DFT results

At the LDA level, CsVOBrCl₃ (P1) (biaxial ε_∥ = +2%, (100) plane) shows a calculated electronic band gap of 0.86 eV.
At the HSE06 level, stannite-type Cu₂ZnGeTe₄ (-4.5% [110] uniaxial strain, lateral dimensions fixed) shows a calculated electronic band gap of 0.20 eV.
According to WC, hexagonal WN (P6̄m2) (shear strain of +2.25% between the [0001] and [11̄00] directions) has a calculated electronic band gap of 0.00 eV.
According to HSE12, MgZn₂S₃ (P3m1) (external pressure of 1 GPa) has a calculated electronic band gap of 3.99 eV.
According to LAK, SnPbS₄ (I422) (remark: doubtful: the gap is so narrow that the bands may be crossed or inverted) has a calculated electronic band gap of 0.13 eV.
At the HSE06 level, KNaPH (P3m1) shows a calculated electronic band gap of 1.83 eV.
At the HISS level, HgHfCl₆ (R3̄) (+4.5% [0001] uniaxial strain, lateral dimensions fixed) shows a calculated electronic band gap of 3.88 eV.
At the r2SCAN-L level, ZrN (P63/mmc) shows a calculated electronic band gap of 0.00 eV. Experimentally, ZrN (phase not stated) has a band gap of 0 eV (metallic, no gap).
According to HISS, HfTaTi₂N₄ (Cmmm) has a calculated electronic band gap of 0.00 eV.
At the PBEsol+SOC level, La2ZnGa (P4/mmm) shows a calculated electronic band gap of 0.00 eV.
According to HISS, NbPdGeSi (Pmn2₁) has a calculated electronic band gap of 0.00 eV.
At the HSE06 level, Cs₃Bi₃Te₂SSe₃ (Cm) shows a calculated electronic band gap of 1.58 eV.
At the r2SCAN level, Sc₂S₃ (Fddd) shows a calculated electronic band gap of 1.38 eV. When it is measured, the band gap is 2.53 eV (powder, diffuse reflection spectroscopy).
According to HSEsol, pyrite-type NiS2 (Pa-3) has a calculated electronic band gap of 0.00 eV. Experiment gives NiS2 (Pa-3) a band gap of 0.3 eV (vaesite, 300 K, approximate value).
At the r2SCAN level, Y2S2Se (Immm) shows a calculated electronic band gap of 2.26 eV.
At the DD-RSH-CAM+SOC level, PbHg₂MgTe₄ (I4̄) (lattice parameters set to CdHg₂MgTe₄ values) shows a calculated electronic band gap of 1.28 eV.
According to r2SCAN, Zr₄CdSiC₂ (P6̄m2) has a calculated electronic band gap of 0.00 eV.
According to r2SCAN, RuAlCl6 (R-3m) (-2% uniaxial strain along [0001]) (remark: not the ground state; doubtful: the run may have ended in a false, metastable or unconverged electronic or spin state) has a calculated electronic band gap of 0.00 eV.
According to MS0, TaRuNiCu (Pmmm) has a calculated electronic band gap of 0.00 eV.
At the HSEsol level, CdPbSeTe (P3m1) (external pressure of 1.5 GPa) (remark: doubtful: the gap is so narrow that the bands may be crossed or inverted) shows a calculated electronic band gap of 0.14 eV.
According to HSE06, In2Ga3Sb5 (I-4m2) has a calculated electronic band gap of 0.42 eV. Experiment gives Ga0.6In0.4Sb (alloy, F-43m) a band gap of 0.4 eV (polycrystal, 300 K, electrical and optical).
According to HISS, Be₂SnZn₂S₅ (Imm2) has a calculated electronic band gap of 0.87 eV.
According to rVV10, Pt2BrCl5I2 (Cm) has a calculated electronic band gap of 0.19 eV.
According to HSE06, Mg2STe (I-42d) has a calculated electronic band gap of 3.34 eV.
According to SCAN, MgPtPdSi (Pmmm) (lattice parameters set to MgPtPdGe values) has a calculated electronic band gap of 0.00 eV.
According to HSE06, ScZnAsO (R-3m) has a calculated electronic band gap of 1.01 eV.
According to LDA, Ba₂AgSb (R3m) has a calculated electronic band gap of 0.52 eV.
At the r2SCAN level, Cu2HgZrSe2Te2 (Fmm2) shows a calculated electronic band gap of 0.39 eV.
At the r2SCANh level, RbAgSe (P4/nmm) shows a calculated electronic band gap of 1.48 eV.
According to TM, BaHBrCl (Pm) (at 2 GPa) has a calculated electronic band gap of 5.09 eV.
According to r2SCAN+rVV10, Sc₂RhNi (P4/mmm) has a calculated electronic band gap of 0.00 eV.
According to PBEsol+DMFT, NbPtZn (P6̄m2) has a calculated electronic band gap of 0.00 eV.